Pb2MgSSe2 (Immm), +3% biaxial strain in the (010) plane | MACE-MPA-0 (machine-learned potential) | average volume per atom 27.7 A^3/atom
FePt (iron platinum) (Pm-3m) | PBEsol (remark: not the ground state) | average volume per atom 13.8 A^3/atom [experimental value: FePt (P4/mmm): volume 13.70 Å³/atom (diffraction)]
Y2AlBN4 (P3m1), at 8 GPa | PBEsol | average volume per atom 12.4 A^3/atom
PHF2 (P212121), +1% biaxial strain in the (001) plane | r2SCAN+D3(BJ) | average volume per atom 12.4 A^3/atom
rock-salt hafnium nitride (Fm-3m) | MS2 | average volume per atom 11.5 A^3/atom [experimental value: volume 11.53 Å³/atom (diffraction)]
CsRbCu2Hf2N4 (I-42m), +1.5% biaxial strain in the (001) plane | PBE | average volume per atom 19.9 A^3/atom
LaYO3 (P-3m1) | MACE-MPA-0 (machine-learned potential) | average volume per atom 15.2 A^3/atom
gallium aluminum nitride GaAlN2 (P3m1), -2% biaxial strain in the (0001) plane | PBEsol | average volume per atom 10.6 A^3/atom
antifluorite potassium hexabromorhenate (Fm-3m), +1.2% biaxial strain in the (001) plane | PBE (remark: not the ground state) | average volume per atom 33.9 A^3/atom [experimental value: unstrained K2ReBr6 (Fm-3m): volume 31.65 Å³/atom (diffraction)]
strontium tin titanium oxide Sr2SnTiO6 (I4/m) | PBE | average volume per atom 13.0 A^3/atom
wurtzite indium antimonide (P63mc), started as wurtzite | r2SCAN | average volume per atom 35.3 A^3/atom [experimental value: InSb (F-43m): volume 33.85 Å³/atom (diffraction)]
chromium boride Cr3B4 (Immm), +1% biaxial strain in the (001) plane | PET-MAD-S 1.6 (machine-learned potential) | average volume per atom 7.9 A^3/atom [experimental value: unstrained Cr3B4 (Immm): volume 8.20 Å³/atom (diffraction)]
Fe3Pt2Ni5 intermetallic (C2/m) | EAM (force field) | average volume per atom 11.5 A^3/atom
Si4SSe7 (C2) | PBE | average volume per atom 27.0 A^3/atom
wurtzite zinc telluride | PBE | average volume per atom 29.6 A^3/atom [experimental value: volume 27.59 Å³/atom (diffraction)]
hexagonal titanium diboride | rev-vdW-DF2 | average volume per atom 8.5 A^3/atom [experimental value: volume 8.55 Å³/atom (diffraction)]
barium zirconium niobium oxide Ba2ZrNbO6 (P4/mmm) | MACE-MPA-0 (machine-learned potential) | average volume per atom 14.9 A^3/atom
PrYAl4 (F-43m), +1% biaxial strain in the (001) plane | MACE-MPA-0 (machine-learned potential) | average volume per atom 21.5 A^3/atom
zinc-blende CdS (F-43m), -1.5% biaxial strain in the (001) plane | PBE | average volume per atom 25.8 A^3/atom [experimental value: unstrained CdS (F-43m): volume 24.81 Å³/atom (diffraction)]
BAlNSb (R3m), at 4 GPa | PET-OMat-S (machine-learned potential) | average volume per atom 13.4 A^3/atom
W3Nb5 (Cmm2) | r2SCAN | average volume per atom 17.1 A^3/atom
Cd3Zn3S5Te (P3m1) | r2SCAN | average volume per atom 23.9 A^3/atom
CuSn4 (Ccce), +2% biaxial strain in the (001) plane | LDA | average volume per atom 23.4 A^3/atom
GaSb (gallium antimonide) (R-3m), at 2 GPa | PBEsol+D3(BJ) | average volume per atom 21.2 A^3/atom
Sc3BSn (Pm-3m) | r2SCAN | average volume per atom 20.1 A^3/atom [experimental value: volume 19.10 Å³/atom (diffraction)]
Y2O3 (R-3c) | PET-OMat-S (machine-learned potential) | average volume per atom 14.8 A^3/atom [experimental value: Y2O3 (Ia-3): volume 14.87 Å³/atom (diffraction)]
tungsten molybdenum sulfide WMoS4 (Pm), +1.5% biaxial strain in the (001) plane | rev-vdW-DF2 | average volume per atom 18.4 A^3/atom
1T-platinum diselenide (P-3m1) | rev-vdW-DF2 | average volume per atom 20.6 A^3/atom [experimental value: volume 20.18 Å³/atom (diffraction)]
PtGe2Se3 (Immm) | SevenNet-l3i5 (machine-learned potential) | average volume per atom 21.2 A^3/atom
InGaS2 (P-6m2) | PET-MAD-S 1.6+D3(BJ) (machine-learned potential) | average volume per atom 23.8 A^3/atom
yttrium platinum cadmium phosphide YPt2CdP (P4/nmm) | PBEsol | average volume per atom 19.0 A^3/atom
Al7InN4P4 (Cm) | LDA | average volume per atom 15.0 A^3/atom